formula & space group & case & lab value & method & cell volume per atom [A^3/atom] \\
\hline
calcite-type InBO3 & R-3c & - & volume 10.36 Å³/atom (296 K, diffraction) & r2SCAN meta-GGA & 10 \\
Ca2PbHfO6 & P21/c & - & - & r2SCAN+rVV10 & 13 \\
RbRuBr6 & R-3m & - & - & r2SCAN+rVV10 & 31 \\
trigonal Ba₃Fe₃O₈ & No. 164 & - & - & r2SCAN meta-GGA & 15 \\
rhombohedral MgSO₃ & No. 148 & - & - & vdW-DF3-opt2 & 12 \\
tetragonal CsAuBr₂ & No. 140 & - & - & r2SCAN+rVV10 & 37 \\
cubic RhTeBr & No. 216 & - & - & DFT (PBE) & 28 \\
monoclinic HgCl & No. 14 & - & HgCl (I4/mmm): volume 27.35 Å³/atom (diffraction) & r2SCAN+rVV10 & 26 \\
rhombohedral Ta₃Mn₅Sn₂ & No. 166 & - & - & r2SCAN meta-GGA & 16 \\
orthorhombic LaRh₂Cu₂B & No. 35 & - & - & r2SCAN meta-GGA & 15 \\
monoclinic Sc₂Cl₃ & No. 12 & non-spin-polarized & - & HSEsol & 23 \\
tetragonal Cs₂OsO₄Cl₂ & No. 115 & - & - & r2SCAN+rVV10 & 28 \\
LiPrPtSn & P63mc & - & - & r2SCAN meta-GGA & 22 \\
cubic Cs₂AgCoBr₆ & No. 225 & - & - & r2SCAN+rVV10 & 30 \\
monoclinic Fe₄Ga₃AlO₁₂ & No. 6 & - & - & r2SCAN+U & 11 \\
tetragonal BaAg₂SnSe₄ & No. 121 & - & BaAg2SnSe4 (I222): volume 27.81 Å³/atom (298 K, diffraction) & r2SCAN meta-GGA & 28 \\
tetragonal RhPd₄Zn₅ & No. 83 & non-spin-polarized & - & r2SCAN meta-GGA & 14 \\
wurtzite Ge₀.₅Si₀.₅ & No. 186 & - & - & r2SCAN meta-GGA & 21 \\
monoclinic K₂InH₂(BH₄) & No. 11 & - & - & r2SCAN meta-GGA & 17 \\
Rb2MoSe4 & Pnma & - & - & r2SCAN+rVV10 & 33 \\
rhombohedral RbRuO₃ & No. 148 & - & - & r2SCAN+rVV10 & 15 \\
ZrTiB4 & Immm & - & - & r2SCAN meta-GGA & 9 \\
tetragonal MgNi₈ & No. 139 & - & - & r2SCAN meta-GGA & 11 \\
trigonal Si₄C₁₂ClF₁₅ & No. 143 & - & - & r2SCAN+rVV10 & 14 \\